Simulation summary

With PBE+D3(BJ), we obtain for BiBrMg2 [R3m] a theoretical band gap of 0.00 eV.

Calculations on BC2Hf3 [I4/mmm] with DFT (PBE) yield an energy of formation of -0.80 eV per atom.

With SevenNet-0 (machine-learned potential), we obtain for AlN4Y3 [R-3m] a shear modulus (Hill average) of 74.14 GPa, a Young's modulus (Hill average) of 194.6 GPa, an elastic constant C11 of 261.6 GPa, an elastic constant C12 of 137.7 GPa, an elastic constant C13 of 114.3 GPa and an elastic constant C33 of 298.6 GPa.

Calculations on ordered Sc0.5Ga0.5N [Imma] with hybrid DFT (HSE06) (remark: doubtful: it includes the strain energy of another functional's geometry) yield an energy relative to the P4/mmm order of -31.06 meV/atom.

Calculations on ZrSi2CGe2 [Imm2] with SevenNet-l3i5 (machine-learned potential) yield a volume of 18.8 Å³ per atom.

Calculations on NbO4Zr [P4/mmm] (+3.6% strain along [110], no Poisson relaxation) with DFT (PBEsol) yield a theoretical band gap of 0.00 eV.

With Stillinger-Weber (force field), we obtain for ordered Cd0.25Zn0.75S [P3m1] (biaxial ε_∥ = +1.5%, (0001) plane) an energy relative to the unstrained cell of 4.227 meV/atom and a mean in-plane stress, positive in tension of 2.184 GPa.

In the lab, MgCr2O4 (Fd-3m) shows a band gap of 3.1 eV (nanostructure). With hybrid DFT (HSE06), we obtain for spinel magnesium chromite (at a pressure of 5 GPa) a theoretical band gap of 4.26 eV.

Calculations on TiTaSi4 [F222] with PET-MAD-S 1.6 (machine-learned potential) yield a volume of 14.1 Å³ per atom.

In the lab, Cu2SnS3 (Cc) shows a volume of 20.11 Å³/atom (diffraction). With DFT (r2SCAN), we obtain for dicopper tin trisulfide (Cu2SnS3) [Cc] a volume of 20.0 Å³ per atom.

With MACE-MPA-0 (machine-learned potential), we obtain for Na2Pt [P6_3/mmc] (biaxial ε_∥ = +1.5%, (10-10) plane) a lowest optical phonon at the zone centre (negative if imaginary) of -31.61 cm⁻¹.

With PBE+D3(BJ), we obtain for 1T-niobium ditelluride [P-3m1] (sheared by +3.38% between the [1-100] and [0001] axes) a lowest optical phonon at the zone centre (negative if imaginary) of 109.7 cm⁻¹.

With DFT (LDA), we obtain for Cs2GaInSe4 [I-42m] a theoretical band gap of 1.77 eV.

With LAK, we obtain for Se6SiW6Zn [P-6] (+0.75% uniaxial deformation along [0001]) a density of states within about 0.4 eV of the Fermi level of 0.284 states/eV per atom.

In the lab, SrSe (Fm-3m) shows a smallest direct gap of 4.47 eV (NaCl type, single crystal, 2 K, direct gap at X point). Calculations on rocksalt strontium selenide [Fm-3m] with HSE06@PBE yield a theoretical smallest direct gap of 3.713 eV.

When CdTe (F-43m) is measured, the volume is 34.01 Å³/atom (diffraction). With AM05, we obtain for zincblende cadmium telluride [F-43m] a volume of 34.7 Å³ per atom.

With PBE+U, we obtain for BaSrV2O7 [Immm] an energy of formation of -2.78 eV per atom.

Calculations on GeO8Si2Ti [P-1] (at a pressure of 4 GPa) with DFT (PBEsol) (remark: doubtful) yield a mean electron mass of 1.99 electron masses.

Calculations on a nanosheet of HfSe2SnTe2 (in the unit cell of HfTiSe2Te2) with HSEsol (remark: doubtful: this k-mesh is coarse for a metal) yield a work function of 4.95 eV.

Calculations on ordered WS1.2Se0.8 [Cm] with PET-OMat-S+D3(BJ) (machine-learned potential) yield a bulk modulus of 57 GPa.

With DFT (PBEsol), we obtain for AgGa2LiS4 [I-42m] (biaxial ε_∥ = +2.4%, (001) plane) a mean in-plane stress, positive in tension of 1.868 GPa.

Calculations on ordered W0.5Mo0.5Si2 [C2/m] (biaxial ε_∥ = +0.75%, (001) plane) with DFT (PBE) yield a lattice constant a of 8.577 Å, a lattice constant b of 3.250 Å, a lattice constant c of 6.439 Å, a density of 7.853 g/cm³, a mean distance to the nearest neighbour of 2.621 Å and a shortest distance from W to its first shell of neighbours of 2.631 Å.

When Co2GaMn (Fm-3m) is measured, the ordered moment is 3 μB (L21, for Mn). With DFT (r2SCAN), we obtain for Heusler Co2GaMn an elastic constant C12 of 153.3 GPa, an elastic constant C44 of 157.8 GPa, a largest spin moment on one atom of 2.945 μB, a Poisson's ratio (Hill average) of 0.271, a longitudinal speed of sound in a polycrystal of 6.065 km/s and a transverse speed of sound in a polycrystal of 3.398 km/s.

With DFT (LDA), we obtain for Mn7Co [Im-3m] (remark: doubtful) an energy of formation of 0.13 eV per atom.